With DFT (PBEsol), we obtain for BaGeF (R-3m) a volume of 23.2 Å³/atom.
Calculations on GaAlIn2S2Se2 (Pm) with SCAN+rVV10 yield a formation energy of -0.71 eV/atom.
Calculations on Ni6ZrSi4 (P-6m2) with DFT-LDA yield a volume of 11.7 Å³/atom.
Calculations on Sc2O3 (C2/m) with HSE06+BSE yield a binding energy of the lowest direct exciton of 0.574 eV, an energy of the lowest bright exciton of 5.152 eV and a refractive index at 589 nm with excitons of 2.138. In the lab, Sc2O3 (Ia-3) shows a refractive index of 1.9943 (single crystal, at 589.3 nm, small-prism refractometry).